Computed values

| crystal | space group | case | experimental value | method | remark | result |
|---|---|---|---|---|---|---|
| Zr$_{2}$GaN | R3m | - | - | PBEsol | - | density of states within about 0.2 eV of the Fermi energy 0.403 states/eV per atom; mean Fermi speed 4.264 10⁵ m/s; G$_{VRH}$ 94.80 GPa; Hill-averaged Young's modulus 236.0 GPa; c$_{11}$ 281.5 GPa; c$_{12}$ 85.37 GPa |
| Y$_{2}$NiAl$_{8}$ | P4/mmm | neutral Al vacancy (V$_\text{Al}$) (site 3 of 3), 33-atom cell, from the pure elements | - | rMS-RPBEl | doubtful: it includes the strain energy of another functional's geometry | formation energy 1.55 eV |
| Mg$_{2}$C | P$\bar{3}$m1 | - | Mg2C (cubic, Fm-3m): density = 2.503 g/cm³ | r2SCAN | - | ρ 2.288 g/cc; average distance from each atom to its closest neighbor 2.390 Å; unit cell dimension a 2.782 Å; c lattice constant 13.13 Å; mean interatomic distance between carbon and its 3 nearest neighbouring atoms 1.606 Å |
| La$_{5}$AlSe$_{8}$ | I$\bar{4}$ | Br incorporated on the Se sublattice (Br$_\text{Se}$) (site 1 of 2), 1 in 16 | - | PBEsol | - | calculated largest energy gap near the Fermi level 0.369 eV; calculated E$_{gap}$ (HOMO-LUMO) 0.000 eV |
| Co$_{3}$In$_{2}$O$_{8}$ | C2/m | - | - | LDA | - | density of states within about 0.4 eV of the Fermi energy 0.648 states/eV per atom; DOS spin polarization near E$_{F}$ -29.87 % |
| Zr$_{6}$InAl | P4/mmm | Zn incorporated on the In sublattice (Zn$_\text{In}$), 1 in 4 | - | r2SCAN | - | substitution energy 0.64 eV |
| Zr3SiO8 | I-42m | neutral Zr vacancy (4-fold site), 24-atom cell, from the pure elements | - | MACE-MPA-0 (machine-learned potential) | - | formation energy 14.65 eV |
| LaVO$_{4}$ (001) | I4$_{1}$/a | 14.8 Å film | - | LDA | - | electron affinity 4.12 eV |
| Cr$_{2}$SbTe$_{6}$ (11$\bar{2}$0) | P$\bar{3}$1m | 3.5 Å film | - | PBEsol | not the ground state | electron work function 4.64 eV |
| CaMn$_{2}$Bi$_{2}$ | P$\bar{3}$m1 | - | ordered moment = 3.85 μB (trigonal CaAl2Si2-type, for Mn, neutron diffraction) | r2SCAN | - | maximum local spin moment 4.448 Bohr magnetons |
| PtAu (10$\bar{1}$0) | P6$_{3}$/mmc | 14.5 Å film | - | LDA | - | density of states within about 0.4 eV of the Fermi energy 0.739 states/eV per atom |
| K$_{3}$F$_{2}$Br (100) | Immm | 10.7 Å film | - | WC | - | surface energy σ 0.34 J m-2 |
| BeHgS$_{2}$ (110) | I$\bar{4}$2d | 7.7 Å film | - | PBEsol+D3(BJ) | - | electron affinity 4.05 eV |
| Cs$_{2}$AgCuBrCl$_{5}$ | Fmm2 | - | - | SevenNet-l3i5 (machine-learned potential) | - | atomic volume 30.3 Å^3/atom |
| Ga$_{3}$SiCP$_{2}$N | Pm | - | - | r2SCAN | - | mean interatomic distance between nitrogen and its 4 nearest neighbouring atoms 1.994 Å; mean interatomic distance between phosphorus and its 4 nearest neighbouring atoms 2.301 Å |
| VRh$_{8}$ | - | (100)-oriented film, about 8 Å thick ({110} on the underlying cubic axes), with Ni for the outermost Rh | - | PBEsol | - | density of states within about 0.2 eV of the Fermi energy 1.533 states/eV per atom; DOS spin polarization near E$_{F}$ -4.88 %; maximum local spin moment 0.379 Bohr magnetons |